Simulation summary

At the r²SCAN+rVV10 level, BiIrSbO7 in P-1 shows a largest atomic moment of 0.95 μB, a magnetisation of 0.00 T and a lead of parallel spins over the best other order of -85.7 meV per magnetic atom. At the DFT (r2SCAN) level, SrBiMnFeO5 in P4/nmm shows a largest atomic moment of 3.63 μB, a magnetisation of 0.00 T and a lead of parallel spins over the best other order of -308.6 meV per magnetic atom. At the DFT (r2SCAN) level, Ta4Nb2Fe7H3 in R32 shows a largest atomic moment of 2.73 μB, a magnetisation of 0.00 T, a size of the spin polarisation at Fermi level of 0.00 % and a lead of parallel spins over the best other order of -22 meV per magnetic atom. According to r²SCAN+rVV10, RhVS4 in P1 has a largest atomic moment of 1.76 μB, a magnetisation of 0.00 T, a size of the spin polarisation at Fermi level of 0.00 % and a lead of parallel spins over the best other order of -11 meV per magnetic atom. According to r²SCAN+rVV10, Mn2CrSbS6 in P-3m1 has a largest atomic moment of 3.37 μB, a magnetisation of 0.56 T, a size of the spin polarisation at Fermi level of 82 % and a lead of parallel spins over the best other order of 16 meV per magnetic atom. At the r²SCAN+rVV10 level, CoMnSe3 in C2/m shows a largest atomic moment of 3.96 μB, a magnetisation of 0.63 T, a size of the spin polarisation at Fermi level of 97 % and a lead of parallel spins over the best other order of 15 meV per magnetic atom. According to r²SCAN+U, MgMo3O6 in Pc has a largest atomic moment of 1.68 μB, a magnetisation of 0.00 T and a lead of parallel spins over the best other order of -78 meV per magnetic atom. According to r²SCAN+U, Zn2Co2FeO5 in C2 has a largest atomic moment of 3.25 μB, a magnetisation of 0.19 T and a lead of parallel spins over the best other order of -77 meV per magnetic atom. According to DFT (r2SCAN), Mn2CoB in C2/m has a largest atomic moment of 3.02 μB, a magnetisation of 0.00 T, a size of the spin polarisation at Fermi level of 0.00 % and a lead of parallel spins over the best other order of -71 meV per magnetic atom. According to r²SCAN+rVV10, Mn2PdBi2 in I4/mmm has a largest atomic moment of 3.99 μB, a magnetisation of 0.00 T, a size of the spin polarisation at Fermi level of 0.00 % and a lead of parallel spins over the best other order of -59 meV per magnetic atom. According to r²SCAN+rVV10, Mo2CoAs3 in P-6m2 (remark: the magnetic order is undecided) has a largest atomic moment of 0.24 μB, a magnetisation of 0.00 T, a size of the spin polarisation at Fermi level of 0.00 % and a lead of parallel spins over the best other order of -1 meV per magnetic atom. At the DFT (r2SCAN) level, Cu3O2 in Cmmm shows a largest atomic moment of 0.58 μB, a magnetisation of 0.00 T and a lead of parallel spins over the best other order of -32.9 meV per magnetic atom. At the DFT (r2SCAN) level, Y3N in P6_3/mmc shows a largest atomic moment of 0.37 μB, a magnetisation of 0.00 T, a size of the spin polarisation at Fermi level of 0.00 % and a lead of parallel spins over the best other order of -8.5 meV per magnetic atom. At the DFT (PBEsol) level, VPdGe in Pnma shows a largest atomic moment of 1.30 μB, a magnetisation of 0.00 T, a size of the spin polarisation at Fermi level of 0.00 % and a lead of parallel spins over the best other order of -20 meV per magnetic atom. At the r²SCAN+U level, FeF3 in P6_322 shows a largest atomic moment of 4.08 μB, a magnetisation of 0.00 T and a lead of parallel spins over the best other order of -119 meV per magnetic atom. As measured, FeF3 (Fd-3m) has an ordered moment of 3.32 μB (for Fe, by neutron scattering). As measured, FeF3 (R-3c) has a saturation magnetisation of 0.004 T (300 K). According to r²SCAN+rVV10, GeV2S5 in C2/m has a largest atomic moment of 1.86 μB, a magnetisation of 0.00 T and a lead of parallel spins over the best other order of -46 meV per magnetic atom. At the r²SCAN+U+rVV10 level, BiFe3O6 in P2_12_12_1 shows a largest atomic moment of 3.94 μB, a magnetisation of 0.50 T and a lead of parallel spins over the best other order of -69 meV per magnetic atom. At the r²SCAN+U+rVV10 level, MnRuO3(SO4) in C222_1 shows a largest atomic moment of 3.94 μB, a magnetisation of 0.00 T and a lead of parallel spins over the best other order of -89 meV per magnetic atom. At the r²SCAN+U level, Mo5O14 in P2/m shows a largest atomic moment of 1.21 μB, a magnetisation of 0.00 T and a lead of parallel spins over the best other order of -32 meV per magnetic atom. According to DFT (r2SCAN), Ti2VCoZnSi in P4/nmm has a largest atomic moment of 1.98 μB, a magnetisation of 0.13 T and a size of the spin polarisation at Fermi level of 37 %. At the r²SCAN+rVV10 level, Ir2SiO7 in R-3m shows a largest atomic moment of 0.74 μB, a magnetisation of 0.00 T and a lead of parallel spins over the best other order of -3 meV per magnetic atom. At the DFT (r2SCAN) level, Y2Sc2ZrP3 in P2_1/c (remark: the magnetic order is undecided) shows a largest atomic moment of 0.15 μB, a magnetisation of 0.00 T, a size of the spin polarisation at Fermi level of 0.00 % and a lead of parallel spins over the best other order of -3 meV per magnetic atom. According to r²SCAN+U, Cu5FeSc2Ga4O13 in P-6m2 has a largest atomic moment of 3.63 μB, a magnetisation of 0.00 T and a lead of parallel spins over the best other order of -380 meV per magnetic atom. According to DFT (r2SCAN), Cd2Mn3O8 in C2/m has a largest atomic moment of 2.54 μB, a magnetisation of 0.00 T and a lead of parallel spins over the best other order of -2 meV per magnetic atom. At the r²SCAN+U level, LaMnRhO4 in P2_1/c shows a largest atomic moment of 4.09 μB, a magnetisation of 0.00 T and a lead of parallel spins over the best other order of -7 meV per magnetic atom. At the DFT (r2SCAN) level, EuTiCr3As5 in P3m1 shows a largest atomic moment of 6.68 μB, a magnetisation of 0.00 T, a size of the spin polarisation at Fermi level of 2 % and a lead of parallel spins over the best other order of -59 meV per magnetic atom. According to r²SCAN+U, FeIn2AlO6 in Ibca has a largest atomic moment of 3.99 μB, a magnetisation of 0.00 T and a lead of parallel spins over the best other order of -11 meV per magnetic atom. At the DFT (r2SCAN) level, Mn2Fe5GaN8 in I-4m2 (remark: the magnetic order is undecided) shows a largest atomic moment of 3.20 μB, a magnetisation of 0.20 T and a size of the spin polarisation at Fermi level of 97 %. At the r²SCAN+U+rVV10 level, CrTiF8 in P4_12_12 (remark: the magnetic order is undecided) shows a largest atomic moment of 1.55 μB, a magnetisation of 0.19 T and a lead of parallel spins over the best other order of 0.0 meV per magnetic atom. At the hybrid DFT (HSE06) level, LiLa4MoRe2O12 in P-1 shows a largest atomic moment of 1.53 μB, a magnetisation of 0.14 T and a lead of parallel spins over the best other order of -146 meV per magnetic atom. According to DFT (r2SCAN), Gd2TiO5 in Pnma (remark: the magnetic order is undecided) has a largest atomic moment of 6.87 μB, a magnetisation of 0.00 T and a lead of parallel spins over the best other order of -2.5 meV per magnetic atom. At the r²SCAN+rVV10 level, BaFeTe3 in Aea2 shows a largest atomic moment of 3.21 μB, a magnetisation of 0.00 T and a lead of parallel spins over the best other order of -71 meV per magnetic atom.